Computed values

Q: What does GFN1-xTB (tight binding) give for CSi7 (R3) (-1.5% uniaxial deformation along [11-20])?
A: The volume is 17.2 Å³ per atom.

Q: What does PET-OMat-S (machine-learned potential) give for β-GeTe?
A: The volume is 27.0 Å³ per atom.
Experiment gives it a volume of 26.81 Å³/atom (diffraction).